Calculated properties

crystal  space group  functional  remark  result  observed
MgZn5O6  P31m  rigid-ion Morse (force field)  -  shear modulus (Hill average) 37.52 GPa; Young's modulus (Hill average) 103.6 GPa; elastic constant C11 205.3 GPa; elastic constant C12 135.4 GPa; elastic constant C13 117.5 GPa; elastic constant C33 167.3 GPa  -
niobium tungsten oxide (NbWO4)  No. 65  PET-MAD-S 1.6 (machine-learned potential)  -  shear modulus (Hill average) 107.0 GPa; Young's modulus (Hill average) 281.3 GPa; Poisson's ratio (Hill average) 0.315; longitudinal speed of sound in a polycrystal 6.909 km/s; transverse speed of sound in a polycrystal 3.590 km/s; elastic Debye temperature 532.0 K  -
SnSi2Ge3N8  No. 6  DFT (PBEsol)  -  shear modulus (Hill average) 74.00 GPa; Young's modulus (Hill average) 189.4 GPa; highest zone-centre vibration of the computed cell 956.3 cm⁻¹; energy of mixing from Si3Ge3N8 and Sn3Ge3N8 in the Pm structure 62.63 meV/atom  -
HgCd2STe2  No. 44  PET-OMat-S+D3(BJ) (machine-learned potential)  -  shear modulus (Hill average) 12.15 GPa; Young's modulus (Hill average) 33.41 GPa; Poisson's ratio (Hill average) 0.375; longitudinal speed of sound in a polycrystal 3.114 km/s; transverse speed of sound in a polycrystal 1.393 km/s; elastic Debye temperature 148.2 K  -
TiHfSrBaO6  No. 47  PBEsol+U  -  shear modulus (Hill average) 104.1 GPa; Young's modulus (Hill average) 260.6 GPa; highest zone-centre vibration of the computed cell 790.4 cm⁻¹; Poisson's ratio (Hill average) 0.252; longitudinal speed of sound in a polycrystal 6.739 km/s; transverse speed of sound in a polycrystal 3.881 km/s  -
cubic GaSb  -  PBE+D3(BJ)  doubtful  shear modulus (Hill average) 26.45 GPa; Young's modulus (Hill average) 67.37 GPa; elastic constant C11 76.68 GPa; elastic constant C12 36.11 GPa; elastic constant C44 31.58 GPa; Poisson's ratio (Hill average) 0.274  shear modulus = 34.2 GPa (isotropic average of measured elastic constants), Young's modulus = 76 GPa (cubic, 298 K), C11 = 88.34 GPa (single crystal, 300 K), C12 = 40.4 GPa (single crystal, 298 K, adiabatic), C44 = 43.22 GPa (cubic), Poisson's ratio = 0.31 (zincblende)
hafnium tantalum carbide (HfTa2C3)  No. 164  MACE-MPA-0 (machine-learned potential)  -  shear modulus (Hill average) 227.4 GPa; Young's modulus (Hill average) 561.6 GPa; elastic constant C11 640.8 GPa; elastic constant C12 193.5 GPa; elastic constant C13 217.8 GPa; elastic constant C33 638.0 GPa  -
Cu-Ni-Sn compound Cu2NiSn  No. 63  MACE-MPA-0 (machine-learned potential)  -  shear modulus (Hill average) 43.63 GPa; Young's modulus (Hill average) 117.1 GPa  -